{"compound": "rhombohedral Ni₂Cu₅", "space_group": "R3̄m", "system": "under biaxial strain of +2.4% in the (0001) plane", "method": "r²SCAN", "calculated band gap [eV]": 0.00}
{"compound": "hexagonal W₃MoSe₈", "space_group": "P6̄m2", "system": "ε_[11̄00] = -0.75%, uniaxial", "method": "GFN1-xTB (tight binding)", "volume [Å3/atom]": 18.9}
{"compound": "monoclinic BaSeTe", "space_group": "Cc", "method": "GGA-PBEsol", "volume [Å3/atom]": 36.1}
{"compound": "Cs2TiGe3O9", "space_group": "P63/m", "system": "-1.5% biaxial strain in the (0001) plane", "method": "GGA-PBE", "volume [Å3/atom]": 16.0, "experiment": "unstrained Cs2TiGe3O9 (P63/m): volume = 15.46 Å³/atom (diffraction)"}